Computed values

Q: What does DFT-LDA give for rhombohedral potassium niobium oxide (biaxially strained by +1.6% in the (0001) plane)?
A: The softest optical mode frequency at q = 0 (negative if unstable) is 145.1 cm⁻¹.

Task: estimate the r2SCAN meta-GGA result for B2 HgMn.
Answer: cell volume per atom 18.4 Å3/atom
In the lab, it shows a volume of 18.38 Å³/atom (diffraction).

Q: What does DFT (PBEsol) give for SiC2 [P-3m1] (+0.5% biaxial strain in the (0001) plane)?
A: The a-axis length is 2.929 angstrom, the c is 7.413 angstrom, the mass density is 3.142 g/cm^3, the avg. NN distance rNN is 1.633 angstrom, the shortest bond length from Si to its first coordination sphere is 1.836 angstrom and the longest center-to-vertex distance in the Si coordination polyhedron is 1.836 angstrom.

Q: What does r2SCAN meta-GGA give for sodium bismuthate(V) [C2/m, no. 12]?
A: The electron effective mass m* is 0.39 m₀.

Q: What does mBJ give for GeI3Tl [R3m, no. 160]?
A: The electron effective mass m* is 0.34 m₀.

Q: What does MACE-MPA-0+D3(BJ) (machine-learned potential) give for Au3CsSe2 [P-3m1, no. 164] (biaxially strained by -1.5% in the (10-10) plane)?
A: The E_strain is 1.024 meV atom⁻¹ and the ⟨σ∥⟩ (tension positive) is -0.374 GPa.

Task: estimate the PBEsol+D3(BJ) result for calcium difluoride [P4_2/mnm, no. 136] (under 2.5 GPa).
Answer: cell volume per atom 15.0 Å3/atom
Experimentally, CaF2 (Fm-3m) at ambient pressure has a volume of 13.59 Å³/atom (diffraction).

Q: What does SCAN give for Cr2Pt2SbSn [R3m, no. 160] (remark: not the ground state)?
A: The near-Fermi-level density of states (DOS, window half-width ≈ 0.2 eV) is 0.809 states/eV per atom, the spin polarisation near the Fermi level is 36.00 % and the maximum spin magnetic moment on a single atom is 3.469 μB.

Task: estimate the PBE+D3(BJ) result for Ba3AlAs3 [Cmce] (+2.25% shear strain between [010] and [001]).
Answer: electron effective mass m* 0.66 m₀

Q: What does r2SCAN meta-GGA give for cadmium germanium diarsenide [Aem2, no. 39] (biaxially strained by +1.6% in the (100) plane)?
A: The cell volume per atom is 26.1 Å3/atom.

Q: What does HSE06@PBE give for AlInO3 [Cm, no. 8] (biaxially strained by +1.6% in the (010) plane)?
A: The theoretical min. direct gap is 3.550 eV.

Task: estimate the MEAM (force field) result for Co3Fe [P4/mmm, no. 123] (biaxially strained by +1% in the (001) plane).
Answer: cell volume per atom 11.4 Å3/atom

Q: What does DFT (PBEsol) give for FeNi2Pd [R3m, no. 160] (-3% axial strain in the [0001] direction)?
A: The net magnetization is 1.05 Bohr magnetons per atom.

Q: What does MACE-MPA-0 (machine-learned potential) give for lead dichloride [Fm-3m, no. 225] (-1.5% axial strain in the [110] direction)?
A: The cell volume per atom is 29.2 Å3/atom.
Experimentally, unstrained PbCl2 (Pnma) has a volume of 25.91 Å³/atom (diffraction).

Task: estimate the DFT-LDA result for GaAlAs2 [Pmc21].
Answer: theoretical min. direct gap 0.892 eV

Q: What does SevenNet-l3i5 (machine-learned potential) give for sodium metaborate [P2_1/c, no. 14]?
A: The G_VRH is 18.17 GPa, the Hill Young's modulus EH is 46.98 GPa, the Poisson's ratio (Hill) is 0.292, the vL (polycrystal) is 5.550 km/s, the aggregate shear-wave velocity VS is 3.006 km/s and the Debye temperature derived from elastic moduli is 418.6 K.